DFT results

We ran PBEsol on rhombohedral ordered Mg0.5Zn0.5O [#166] and found that its volume is 9.5 Å³/atom.

We ran PBEsol on ZnSnSb2 [I-42d] (at 4 GPa) and found that its volume is 28.9 Å³/atom.

When tetragonal HfSi5N8 [#82] is calculated with GFN1-xTB (tight binding), the volume is 11.0 Å³/atom.

We ran EAM (force field) on cubic Co [#225] and found that its volume is 11.2 Å³/atom. Experiment gives it a volume of 11.13 Å³/atom (diffraction).

When monoclinic In3BN4 [#6] is calculated with GFN1-xTB (tight binding), the volume is 14.3 Å³/atom.

We ran PBE on CsCl-type ZrOs and found that its volume is 17.6 Å³/atom. Experimentally, it has a volume of 17.37 Å³/atom (diffraction).

We ran PBEsol on PdNiGe2 [Pmn21] (+4.5% uniaxial strain along [001]) and found that its volume is 14.7 Å³/atom.

When rhombohedral ScAl3O6 [#146] (+1.2% uniaxial strain along [0001]) is calculated with PBEsol, the volume is 9.3 Å³/atom.